First-principles data

Crystal & Symmetry & observed & Method & Volume [Å³ per atom] \\
\hline
TiRu3Al2 & Cmmm & - & r2SCAN+rVV10 & 13.5 \\
tetragonal YNbO4 & I41/a, No. 88 & YNbO4 (C2/c): volume = 12.36 Å³/atom (diffraction) & SevenNet-l3i5 (machine-learned potential) & 12.9 \\
rhombohedral UPt intermetallic & R-3m, No. 166 & UPt (Cmcm): volume = 21.93 Å³/atom (diffraction) & DFT (LDA) & 17.6 \\
monoclinic Li2TiO3 (lithium titanium oxide) & C2/c, No. 15 & - & SevenNet-l3i5 (machine-learned potential) & 8.9 \\
tetragonal ordered NaCdAs0.5P0.5 & P-4m2, No. 115 & - & DFT (LDA) & 21.2 \\
monoclinic Ti2GaSi2 (titanium gallium silicide) & C2/m, No. 12 & - & BEEF-vdW & 15.2 \\
monoclinic ordered Hf0.5Ti0.5Si & C2, No. 5 & - & DFT-HSE06 & 15.8 \\
monoclinic Pd2Zn3Al2 intermetallic & C2/m, No. 12 & - & vdW-DF-cx & 14.2 \\
trigonal Li2HfBr6 (lithium hafnium bromide) & P-31m, No. 162 & - & rev-vdW-DF2 & 26.5 \\
monoclinic Au8Ag3 intermetallic & C2/m, No. 12 & - & EAM (force field) & 16.8 \\
Ba2Pt6GeAs & R-3m & - & PET-MAD-S 1.6 (machine-learned potential) & 21.7 \\
cubic Li4YLu3Pt4Ge4 & P-43m, No. 215 & - & DFT-HSE06 & 16.7 \\
monoclinic InGaCuO4 (indium gallium copper oxide) & Cm, No. 8 & - & DFT-PBEsol & 11.6 \\
AgAlSe2 & R-3m & AgAlSe2 (I-42d): volume = 23.83 Å³/atom (diffraction) & DFT-HSE06 & 23.3 \\
tetragonal CaSnSe2 (calcium tin selenide) & P4/mmm, No. 123 & - & vdW-DF2 & 29.5 \\
cubic V6GaPd intermetallic & Pm-3, No. 200 & - & MACE-MPA-0 (machine-learned potential) & 13.7 \\